hexagonal La2O3 (space group P-3m1) (-1% uniaxial strain along [1-100]) was studied in r²SCAN (remark: without LO-TO splitting), where its highest phonon wavenumber at q = 0 (without LO–TO splitting) equals 443 cm-1. As measured, unstrained La2O3 (P-3m1) has a highest zone-centre phonon of 408 cm⁻¹ (single crystal, Raman spectroscopy).
V₂PdSi₂ (space group Immm, no. 71) (on the lattice of Ti2PdSi2) was studied in PBEsol (remark: without LO-TO splitting), where its highest phonon wavenumber at q = 0 (without LO–TO splitting) equals 485 cm-1.
CrAu₃ (space group Pm-3m, no. 221) was studied in vdW-DF2 (remark: without LO-TO splitting), where its highest phonon wavenumber at q = 0 (without LO–TO splitting) equals 143 cm-1.
SnSi₆C (space group Pm, no. 6) (-1.5% biaxial strain in the (100) plane) was studied in GFN1-xTB (tight binding) (remark: without LO-TO splitting), where its highest phonon wavenumber at q = 0 (without LO–TO splitting) equals 623 cm-1.
Within MACE-MPA-0 (machine-learned potential), TaVWRu (space group P4mm) (remark: without LO-TO splitting) is found to have a highest phonon wavenumber at q = 0 (without LO–TO splitting) of 271 cm-1.
PdGaO₂ (space group P6₃/mmc, no. 194) was studied in PBEsol (remark: without LO-TO splitting), where its highest phonon wavenumber at q = 0 (without LO–TO splitting) equals 725 cm-1.
ordered CdPbS₀.₅Te₁.₅ (space group P3m1, no. 156) (on the lattice of Cd2Hg2STe3) was studied in PET-MAD-S 1.6 (machine-learned potential) (remark: without LO-TO splitting), where its highest phonon wavenumber at q = 0 (without LO–TO splitting) equals 263 cm-1.
Within HSE06, AgIr₇ (space group P4/mmm, no. 123) (remark: without LO-TO splitting) is found to have a highest phonon wavenumber at q = 0 (without LO–TO splitting) of 212 cm-1.
ordered BaSe₀.₅Te₀.₅ (space group R-3m, no. 166) was studied in PBEsol (remark: without LO-TO splitting), where its highest phonon wavenumber at q = 0 (without LO–TO splitting) equals 120 cm-1.
Within r²SCAN, Al₂B₃As₃Sb₂ (space group Imm2, no. 44) (at 8 GPa) (remark: without LO-TO splitting) is found to have a highest phonon wavenumber at q = 0 (without LO–TO splitting) of 649 cm-1.
CaMnSi₂O₆ (space group R-3, no. 148) (-3% uniaxial strain along [11-20]) was studied in HSE06 (remark: without LO-TO splitting), where its highest phonon wavenumber at q = 0 (without LO–TO splitting) equals 1104 cm-1.
CsSbCl6 (space group R-3) was studied in r²SCAN (remark: without LO-TO splitting), where its highest phonon wavenumber at q = 0 (without LO–TO splitting) equals 323 cm-1.
TaAu (space group P4/nmm, no. 129) (+1.2% uniaxial strain along [100]) was studied in EAM (force field) (remark: without LO-TO splitting), where its highest phonon wavenumber at q = 0 (without LO–TO splitting) equals 137 cm-1.
Sc₂RuNi (space group Fm-3m, no. 225) was studied in PET-OMAD-S (machine-learned potential) (remark: without LO-TO splitting), where its highest phonon wavenumber at q = 0 (without LO–TO splitting) equals 272 cm-1.
Within r²SCAN, MgBiSe₂Br (space group C2/m, no. 12) (remark: without LO-TO splitting) is found to have a highest phonon wavenumber at q = 0 (without LO–TO splitting) of 273 cm-1.
Within MACE-MPA-0 (machine-learned potential), AgInSTe (space group Cc, no. 9) (remark: without LO-TO splitting) is found to have a highest phonon wavenumber at q = 0 (without LO–TO splitting) of 276 cm-1.
Within SevenNet-l3i5 (machine-learned potential), WNb₂Rh₃ (space group P4/mmm, no. 123) (remark: without LO-TO splitting) is found to have a highest phonon wavenumber at q = 0 (without LO–TO splitting) of 207 cm-1.
Within PBEsol, Al5As2Sb3 (space group I-4m2) (+1% biaxial strain in the (001) plane) (remark: without LO-TO splitting) is found to have a highest phonon wavenumber at q = 0 (without LO–TO splitting) of 346 cm-1.
SrMg₂F₆ (space group P-31m, no. 162) was studied in r²SCAN (remark: without LO-TO splitting), where its highest phonon wavenumber at q = 0 (without LO–TO splitting) equals 472 cm-1.
BaTa2O6 (space group P-31m) was studied in PBEsol (remark: without LO-TO splitting), where its highest phonon wavenumber at q = 0 (without LO–TO splitting) equals 759 cm-1.
Pb₄CdS₅ (space group I4, no. 79) was studied in PBEsol (remark: without LO-TO splitting), where its highest phonon wavenumber at q = 0 (without LO–TO splitting) equals 227 cm-1.
Within PET-MAD-S 1.6 (machine-learned potential), ordered HgS₀.₇₅Te₀.₂₅ (space group Amm2, no. 38) (remark: without LO-TO splitting) is found to have a highest phonon wavenumber at q = 0 (without LO–TO splitting) of 263 cm-1.
Within MACE-MPA-0 (machine-learned potential), Ni2CuAl (space group Pmmm) (remark: without LO-TO splitting) is found to have a highest phonon wavenumber at q = 0 (without LO–TO splitting) of 294 cm-1.
Within r²SCAN+rVV10, TaWSe₂Te₂ (space group P3m1, no. 156) (+1% biaxial strain in the (0001) plane, other dimensions held) (remark: without LO-TO splitting) is found to have a highest phonon wavenumber at q = 0 (without LO–TO splitting) of 269 cm-1.
ScPO₄ (space group P2₁/c, no. 14) was studied in PET-OMAD-S (machine-learned potential) (remark: without LO-TO splitting), where its highest phonon wavenumber at q = 0 (without LO–TO splitting) equals 869 cm-1.
D019 Fe₃Ga (space group P6₃/mmc, no. 194) was studied in PET-OMat-S (machine-learned potential) (remark: without LO-TO splitting), where its highest phonon wavenumber at q = 0 (without LO–TO splitting) equals 282 cm-1.
ordered Cd₀.₂Hg₀.₄Zn₀.₄S (space group I-4m2, no. 119) (on the lattice of CdHg2Zn2Se5) was studied in r²SCAN (remark: without LO-TO splitting), where its highest phonon wavenumber at q = 0 (without LO–TO splitting) equals 259 cm-1.
Within vdW-DF2, L12 Pd3Sn (space group Pm-3m) (+3.6% biaxial strain in the (001) plane) (remark: without LO-TO splitting) is found to have a highest phonon wavenumber at q = 0 (without LO–TO splitting) of 154 cm-1.
Within PET-OMat-S (machine-learned potential), VIrSn (space group F-43m, no. 216) (remark: without LO-TO splitting) is found to have a highest phonon wavenumber at q = 0 (without LO–TO splitting) of 195 cm-1.
Within GFN1-xTB (tight binding), TiPd7 (space group Fm-3m) (+1.5% biaxial strain in the (001) plane) (remark: without LO-TO splitting) is found to have a highest phonon wavenumber at q = 0 (without LO–TO splitting) of 208 cm-1.
AlBN₂ (space group R3m, no. 160) (at 4.5 GPa) was studied in r²SCAN (remark: without LO-TO splitting), where its highest phonon wavenumber at q = 0 (without LO–TO splitting) equals 1040 cm-1.
PbSi3CGe3 (space group Amm2) (+2.25% biaxial strain in the (010) plane, other dimensions held) was studied in PBEsol (remark: without LO-TO splitting), where its highest phonon wavenumber at q = 0 (without LO–TO splitting) equals 609 cm-1.